DFT results

r2SCAN+SOC predicts that an Ag_Y center in yttrium tetraboride (YB4) (No. 127) (site fraction 1/8) has a N(E) within ~0.4 eV of E_F of 0.127 states/eV per atom.
PBEsol gives BaCu3O4 (No. 65) (remark: doubtful: the moment doesn't fit the electron count, so bands are partly filled on this k-mesh) a N(E) within ~0.4 eV of E_F of 0.337 states/eV per atom, a spin polarization near E_F of 4.14 % and a largest on-site spin moment of 0.177 μB.
DD-PBE0 gives an O_C center (5-fold site) in α-magnesium sesquicarbide (with 16.7% oxygen) a computed maximum gap around the Fermi energy of 2.035 eV and a computed occupied-unoccupied gap of 2.035 eV.
PBEsol predicts that the (001) face of Fe3Pt2Pd (No. 10) (thickness t = 6.5 Å) has a N(E) within ~0.2 eV of E_F of 0.908 states/eV per atom, a spin polarization near E_F of -61.57 % and a largest on-site spin moment of 3.006 μB.
PBEsol gives a neutral B_i center in Hf3Ti2Pt3 (No. 193) (32-atom simulation cell, with respect to the elemental phases) an E_f of -0.6 eV.
r2SCAN predicts that Mg substituting for In in La4InGa2 (R-3m) (1 in 4) has a ΔE_sub of 0.7 eV.
r2SCAN+D3(BJ) predicts that Sr2Zn2BiAsF2 (Imma) (remark: doubtful: it includes the strain energy of another functional's geometry) has a formation energy from the elements of -2.0 eV per atom.
PBEsol predicts that a neutral Mg-on-Gd antisite in MgGd3AlS7 (P63) (24-atom cell) has an avg. 1NN radial relaxation around the defect (+ outward, − inward) of 0.048 Å and a maximum atomic displacement in the host lattice of 0.389 Å.
PBEsol predicts that Ag7Cu2 (No. 12) has a formation energy from the elements of 0.0 eV per atom.
PET-OMat-S (machine-learned potential) gives Sn2Ge6Se3STe4 (Pm) a B_0 of 30 GPa.
r2SCAN+D3(BJ) predicts that a B_Se center (site 2 of 2) in ε-indium monoselenide (site fraction 1/16) has a net spin magnetic moment per cell of 1 μB.
TASK gives the (110) face of NaCl-type gallium telluride (thickness t = 6.1 Å) (remark: doubtful) a work function Φ of 4.5 eV.
vdW-DF-cx predicts that a Nb_Al center (site 2 of 2) in monocalcium aluminate (CaAl2O4) (No. 11) (site fraction 1/8) has a net spin magnetic moment per cell of 1.999 μB.
r2SCAN+D3(BJ) predicts that a P_S center (site 5 of 6) in WVS3Te (No. 156) (site fraction 1/18) has a lattice parameter a of 3.280 Å, a unit cell dimension c of 25.11 Å, a ⟨d_NN⟩ (dopant site, 3-fold coordination) of 2.275 Å and a ΔV_atom/V_atom of 0.544 %.
HISS gives the (010) face of scandium vanadate (ScVO4) (No. 13) (thickness t = 15.6 Å) an electron affinity (EA) of 5.1 eV.
r2SCAN+D3(BJ) gives a free-standing 2D crystal of TaCoTe2 (No. 14) (1-layer slab) a work function Φ of 4.5 eV.
BEEF-vdW predicts that the (11-20) surface of Zr4ZnInC2 (P-6m2) (8.3 Å film) has a N(E) within ~0.2 eV of E_F of 0.749 states/eV per atom.
HSE06 predicts that the (10-10) face of rhombohedral sodium azide (thickness t = 10.5 Å) has a mean nearest-neighbor separation of 1.463 Å, a film thickness (nucleus to nucleus) of 9.852 Å and a shortest nearest-neighbor distance of 1.146 Å.
r2SCAN+rVV10 predicts that a vanadium atom occupying a Mn lattice site in manganese monoboride (MnB) (No. 141) (site fraction 1/16) (remark: doubtful: it includes the strain energy of another functional's geometry) has a ΔE_sub of -0.3 eV.
PBEsol predicts that a neutral Cd_Sn center in Cd3SnTe4 (No. 121) (32-atom simulation cell, with respect to the elemental phases) has an E_f of -1.0 eV.
PBEsol predicts that a Fe_Sn center in Sc2TiSnN (No. 123) (with 12.5% iron) (remark: doubtful) has a net spin magnetic moment per cell of 0.206 μB.
r2SCAN+rVV10 predicts that a neutral V_Sb center (site 1 of 4) in In5AsSb4 (No. 8) (30-atom simulation cell, with respect to the elemental phases) (remark: doubtful) has an E_f of 2.4 eV.
HSE06 predicts that a neutral Zn-on-Te antisite (site 3 of 3) in Cd7ZnSe5Te3 (Pm) (32-atom cell) has an avg. 1NN radial relaxation around the defect (+ outward, − inward) of -0.141 Å and a maximum atomic displacement in the host lattice of 0.900 Å.
SevenNet-0 (machine-learned potential) predicts that Ca2Ti2SnO8 (No. 12) has a V/N of 13 A^3/atom.
HSE06 gives the (001) face of Au5Sn4 (No. 87) (thickness t = 6.1 Å) (remark: doubtful: the k-mesh, or the interpolation on it, may be too coarse) a N(E) within ~0.2 eV of E_F of 0.287 states/eV per atom.
r2SCAN predicts that MnAu3Al2 (C2/m) (remark: not the ground state) has a N(E) within ~0.4 eV of E_F of 0.311 states/eV per atom, a spin polarization near E_F of -24.49 % and a largest on-site spin moment of 4.038 μB.
HSE06 gives Cd3Zn3S2Te3Se (Pm) (remark: doubtful: it includes the strain energy of another functional's geometry) a formation energy referenced to the Pm phases of Cd3Zn3S2Se4 and Cd3Zn3S2Te4 of -1.087 meV per atom.
SCAN predicts that a neutral V_N center (next to 3 Ge) in Zr2Ge3SiN8 (No. 44) (28-atom simulation cell, with respect to the elemental phases) (remark: doubtful: it includes the strain energy of another functional's geometry) has an E_f of 1.5 eV.
rev-vdW-DF2 predicts that a neutral V_P center in Cd2Sn2PSb3 (No. 5) (32-atom simulation cell, with respect to the elemental phases) (remark: doubtful: it includes the strain energy of another functional's geometry) has an E_f of 0.8 eV.
PET-MAD-S 1.6+D3(BJ) (machine-learned potential) predicts that CdSnF6 (P4/mmm) has a V/N of 19 A^3/atom. Experiment gives CdSnF6 (R-3) a volume of 15.06 Å³/atom (diffraction).
r2SCAN predicts that Cs2BaCd2S4 (No. 12) has a Cd–neighbour distance averaged over the 4 closest atoms of 2.603 Å.
SOGGA gives SnWMoSe6 (No. 8) (remark: doubtful: it includes the strain energy of another functional's geometry) a formation energy from the elements of -0.4 eV per atom.